First-principles data

Within DFT-HSE06, tetragonal Mg2Zn3Te5 (magnesium zinc telluride) (I-4m2) is found to have a calculated widest gap near the Fermi level of 2.430 eV and a calculated gap between filled and empty levels of 2.430 eV.
A neutral V_{Br} center in monoclinic HgC4N2H4Br2 (C2/m) (cell size N_atoms = 26) was studied in GW (G0W0 from r²SCAN) (remark: doubtful), where its calculated widest gap near the Fermi level equals 1.885 eV.
Pd3ZnO6 (Cmmm) was studied in r²SCANh, where its calculated widest gap near the Fermi level equals 0.886 eV and its calculated gap between filled and empty levels equals 0.886 eV.
Within DFT-PBEsol, a neutral V_{N} center (site 3 of 4) in monoclinic Al1 B6 N7 (C2) (cell size N_atoms = 56) is found to have a calculated widest gap near the Fermi level of 2.587 eV and a calculated gap between filled and empty levels of 0.316 eV.
Within DFT-HSE06, a Sn_{Sc} center (site 3 of 4) in monoclinic Sc5In3N8 (scandium indium nitride) (P2/m) (substitution level 1/10) is found to have a calculated widest gap near the Fermi level of 1.980 eV and a calculated gap between filled and empty levels of 0.000 eV.
Within MS1, Ga substituting for In (site 1 of 3) in ScInN2 (Pm) (1 in 6) is found to have a calculated widest gap near the Fermi level of 1.698 eV and a calculated gap between filled and empty levels of 1.698 eV.
Within DFT-HSE06, K2NaFeO3 (Cmme) is found to have a calculated widest gap near the Fermi level of 3.884 eV, a calculated gap between filled and empty levels of 3.884 eV and a largest spin moment on one atom of 3.846 μB.
Within DD-RSH-CAM, Nb substituting for Si in Lu2Si2O7 (C2/m) (1 in 6) is found to have a calculated widest gap near the Fermi level of 4.128 eV, a calculated gap between filled and empty levels of 4.027 eV, a net spin moment of the cell of 1 μB and a largest spin moment on one atom of 0.502 μB. In experiments on undoped Lu2Si2O7 (C2/m), the optical gap is 7.15 eV (10 K, exciton peak in synchrotron VUV luminescence excitation).
Within DFT-PBEsol, a neutral V_{O} center (next to 4 La) in trigonal La3Y2LuO9 (lanthanum yttrium lutetium oxide) (P3m1) (cell size N_atoms = 45) is found to have a calculated widest gap near the Fermi level of 2.900 eV and a calculated gap between filled and empty levels of 0.373 eV.
Within DSH, orthorhombic ScBiFe2O6 (scandium bismuth iron oxide) (Amm2) (remark: not the ground state) is found to have a calculated widest gap near the Fermi level of 4.308 eV, a calculated gap between filled and empty levels of 4.308 eV and a largest spin moment on one atom of 4.208 μB.
orthorhombic Ga1 In1 S1 Se1 (Pmn21) was studied in DFT-HSE06, where its calculated widest gap near the Fermi level equals 1.867 eV and its calculated gap between filled and empty levels equals 1.867 eV.
Sb substituting for Te (site 3 of 3) in Cd4ZnSe2Te3 (C2) (1 in 9) was studied in DFT-HSE06 (remark: doubtful: the cells may be in different spin or electronic states, so their differences needn't come from the stated change), where its calculated widest gap near the Fermi level equals 0.576 eV.
Within GW (G0W0 from r²SCAN), a Ba_{Ca} center in rhombohedral CaMgSc4O8 (calcium magnesium scandium oxide) (R3m) (substitution level 1/4) is found to have a calculated widest gap near the Fermi level of 5.771 eV and a calculated gap between filled and empty levels of 5.771 eV.
Within HSE06+D3(BJ), a neutral In_{Se} center (site 5 of 6) in trigonal Ga3 In5 Se6 Te2 (P3m1) (cell size N_atoms = 48) (remark: doubtful: a missing or small moment may come from starting with too little spin, or none) is found to have a calculated widest gap near the Fermi level of 0.398 eV, a calculated gap between filled and empty levels of 0.000 eV, a net spin moment of the cell of 0.000 μB and a largest spin moment on one atom of 0.000 μB.
Within DFT-r2SCAN, a Ga_{In} center (site 1 of 2) in orthorhombic In3AlAs4 (indium aluminum arsenide) (Amm2) (substitution level 1/12) is found to have a calculated widest gap near the Fermi level of 0.598 eV and a calculated gap between filled and empty levels of 0.598 eV.
tetragonal Cd2HgZnS4 (cadmium mercury zinc sulfide) (I-4) was studied in HISS, where its calculated widest gap near the Fermi level equals 2.294 eV and its calculated gap between filled and empty levels equals 2.294 eV.
An Au_{Si} center in zircon-type hafnium(IV) silicate (substitution level 1/6) was studied in SCAN, where its calculated widest gap near the Fermi level equals 2.345 eV and its calculated gap between filled and empty levels equals 0.582 eV. Experimentally, undoped HfSiO4 (amorphous) has a band gap of 6.0 eV.
SnO (P212121) was studied in DFT-HSE06, where its calculated widest gap near the Fermi level equals 1.018 eV and its calculated gap between filled and empty levels equals 1.018 eV. When SnO (P4/nmm) is measured, the band gap is 0.7 eV.
Within DFT-HSE06, a neutral Sr_{Na} center (site 1 of 2) in rhombohedral Na2SrSnCl6 (sodium strontium tin chloride) (R3) (cell size N_atoms = 30) is found to have a calculated widest gap near the Fermi level of 2.213 eV, a calculated gap between filled and empty levels of 1.800 eV, a net spin moment of the cell of 1 μB and a largest spin moment on one atom of 0.397 μB.
Within AM05, a Sb_{Ca} center (site 2 of 2) in monoclinic Ca2ZrSnN4 (calcium zirconium tin nitride) (P2/m) (substitution level 1/8) is found to have a calculated widest gap near the Fermi level of 0.393 eV and a calculated gap between filled and empty levels of 0.000 eV.
Zr3Si3N8 (R3) was studied in B3LYP, where its calculated widest gap near the Fermi level equals 4.044 eV and its calculated gap between filled and empty levels equals 4.044 eV.
A neutral V_{Cd} center (next to 4 S) in tetragonal Cd5 S4 Se1 (I-4) (cell size N_atoms = 30) was studied in DFT-HSE06, where its calculated widest gap near the Fermi level equals 1.770 eV, its calculated gap between filled and empty levels equals 0.000 eV and its largest spin moment on one atom equals 0.221 μB.
Within DFT-HSE06, a neutral Te vacancy (site 6 of 6) in Mg2Zn5STe6 (R3m) (42-atom cell) (remark: doubtful: the cells may differ in a second way, such as a distortion that only some of them made, so their differences needn't come from the stated change) is found to have a calculated widest gap near the Fermi level of 2.012 eV and a calculated gap between filled and empty levels of 2.012 eV.
Within TPSS, a Ba_{Ca} center in fluorite calcium difluoride (25% Ba doping) is found to have a calculated widest gap near the Fermi level of 7.018 eV and a calculated gap between filled and empty levels of 7.018 eV. As measured, undoped CaF2 (Fm-3m) has a band gap of 12.1 eV (bulk).